{"compound": "intermetallic ScTiPd6", "space_group": "P4/mmm, No. 123", "system": "(001) biaxial strain, ε = -1%", "method": "vdW-DF2", "remark": "doubtful", "mean density of states in a window of roughly ±0.2 eV centred on E_F [states/eV per atom]": 0.427}
{"compound": "magnesium cadmium zinc sulfide (Mg2CdZn2S5)", "space_group": "I-4m2, No. 119", "method": "WC", "formation energy [eV atom⁻¹]": -1.1}
{"compound": "magnesium zinc oxide (MgZnO2)", "space_group": "C2/m, No. 12", "system": "(001) biaxial strain, ε = +1.5%", "method": "r²SCAN", "directionally averaged hole effective mass (harmonic mean) [m₀]": 1.058, "elastic strain energy [meV atom⁻¹]": 4.598, "⟨σ_∥⟩ (tension positive) [GPa]": 5.203}
{"compound": "RbLi2BrCl2", "space_group": "Immm, No. 71", "system": "ε_[010] = -0.8%, uniaxial", "method": "r²SCAN", "remark": "doubtful", "directionally averaged hole effective mass (harmonic mean) [m₀]": 1.545}
{"compound": "cadmium mercury sulfide (Cd3HgS4)", "space_group": "R3m, No. 160", "system": "(11-20) biaxial strain, ε = +2%", "method": "r²SCAN", "absorption edge at α = 10 μm⁻¹ [eV]": 2.558, "reflectivity R(λ = 589 nm) [%]": 20.08, "n at 589 nm": 2.585, "absorption index k at 589 nm": 0.294, "n at 193 nm": 2.200, "absorption index k at 193 nm": 1.687}
{"compound": "lutetium copper oxide (Lu2CuO4)", "space_group": "I4/mmm, No. 139", "method": "GGA-PBEsol", "formation energy [eV atom⁻¹]": -2.7}
{"compound": "zirconium aluminum carbide (ZrAl5C4)", "space_group": "P3m1, No. 156", "method": "MS1", "formation energy [eV atom⁻¹]": 0.1}
{"compound": "C10H18Br2N4S2Sn", "space_group": "P-1", "method": "r2SCAN+D3(BJ)", "longest C–neighbour distance in the first coordination sphere [Å]": 1.350}
{"compound": "KRuF6", "space_group": "R-3", "method": "GGA-PBEsol", "remark": "doubtful", "effective mass of electrons [m₀]": 5.25}
{"compound": "CdI2-type hafnium disulphide", "system": "ε_[0001] = +1%, uniaxial", "method": "rev-vdW-DF2", "V/N [A^3/atom]": 22}
{"compound": "Ni6SiC2F6", "space_group": "P-31m, No. 162", "method": "r2SCAN+rVV10", "remark": "doubtful: the gap is so narrow that the bands may be crossed or inverted", "computed energy gap [eV]": 0.1}
{"compound": "MgMoMn2B4", "space_group": "Pmmm", "method": "SevenNet-l3i5 (machine-learned potential)", "V/N [A^3/atom]": 10}
{"compound": "intermetallic Sc4PdAu2Ga", "space_group": "R-3m, No. 166", "method": "r²SCAN", "bulk modulus K [GPa]": 109}
{"compound": "Ru3CuCo3", "space_group": "R3m", "method": "r²SCAN", "remark": "doubtful", "formation energy [eV atom⁻¹]": 0.2}
{"compound": "Pt3SeS3Te2", "space_group": "P3m1, No. 156", "system": "P3m1 ordering, 33% unlike pairs", "method": "HSE06+D3(BJ)", "mean density of states in a window of roughly ±0.4 eV centred on E_F [states/eV per atom]": 0.223}
{"compound": "intermetallic HfFe2", "space_group": "Fd-3m, No. 227", "method": "DFT-LDA", "net magnetization [μB/atom]": 0.9, "measured": "net moment = 1.12 μB/atom (at 4.2 K)"}
{"compound": "intermetallic Pt2RhAl3", "space_group": "P4/mmm, No. 123", "method": "AM05", "formation energy [eV atom⁻¹]": -1.0}
{"compound": "strontium lead molybdenum oxide (SrPbMo2O8)", "space_group": "I-4, No. 82", "system": "ε_[001] = +1.6%, uniaxial", "method": "MACE-MPA-0 (machine-learned potential)", "V/N [A^3/atom]": 16}
{"compound": "CuGaSe2", "space_group": "Ibam", "method": "mTASK", "effective mass of electrons [m₀]": 0.47}
{"compound": "iron cadmium boride (Fe3Cd2B2)", "space_group": "Cmmm, No. 65", "system": "in the Fe3Al2B2 lattice", "method": "GGA-PBEsol", "computed energy gap [eV]": 0.0}
{"compound": "tantalum iron boride (TaFeB)", "space_group": "Cmcm, No. 63", "system": "under 8 GPa", "method": "PET-OMat-S (machine-learned potential)", "V/N [A^3/atom]": 11}
{"compound": "HgGeS", "space_group": "Pmn21", "method": "PET-OMAD-S (machine-learned potential)", "formation energy [eV atom⁻¹]": -0.2}
{"compound": "Y4Au3Zn", "space_group": "P4/mmm", "system": "-1% biaxial strain in the (001) plane", "method": "PET-OMAD-S (machine-learned potential)", "V/N [A^3/atom]": 22}
{"compound": "intermetallic Mg4In3Sn", "space_group": "P4/mmm, No. 123", "method": "LDA (VWN)", "remark": "doubtful", "mean density of states in a window of roughly ±0.2 eV centred on E_F [states/eV per atom]": 0.419}
{"compound": "In2W3O12", "space_group": "Pbcn", "system": "-1.5% biaxial strain in the (001) plane", "method": "HSE", "computed minimum direct band gap [eV]": 6.296, "elastic strain energy [meV atom⁻¹]": 1.829, "⟨σ_∥⟩ (tension positive) [GPa]": -1.039}
{"compound": "BeTe (beryllium telluride)", "space_group": "F-43m, No. 216", "system": "ε_biax = +1.6% in the (111) plane, all other strains zero", "method": "HLE17", "computed energy gap [eV]": 3.2, "measured": "unstrained BeTe (zinc blende, F-43m): band gap = 2.8 eV (300 K, indirect, optical reflection)"}
{"compound": "Hg5ZnSe5Te", "space_group": "P3", "system": "+3% biaxial strain in the (0001) plane, other dimensions held", "method": "Stillinger-Weber (force field)", "elastic strain energy [meV atom⁻¹]": 18.50, "⟨σ_∥⟩ (tension positive) [GPa]": 3.343}
{"compound": "barium lanthanum selenide (BaLa5Se8)", "space_group": "I-4, No. 82", "system": "in the BaLa5S8 lattice", "method": "DFT-LDA", "computed energy gap [eV]": 0.0}
{"compound": "In2Al3As4Bi", "space_group": "I-4m2", "method": "PET-MAD-S 1.6 (machine-learned potential)", "V/N [A^3/atom]": 27}
{"compound": "C28H26N4S4", "space_group": "P-1", "method": "rVV10", "remark": "doubtful: the cell isn't fully relaxed", "lowest optical-branch frequency at the BZ center (negative for an imaginary mode) [cm^-1]": 34.79}
{"compound": "BeCd3S2Te2", "space_group": "R3m, No. 160", "method": "optB88-vdW", "V/N [A^3/atom]": 27}
{"compound": "InSbSe3", "space_group": "P3m1, No. 156", "method": "r2SCAN+SOC", "remark": "doubtful", "effective mass of electrons [m₀]": 0.19}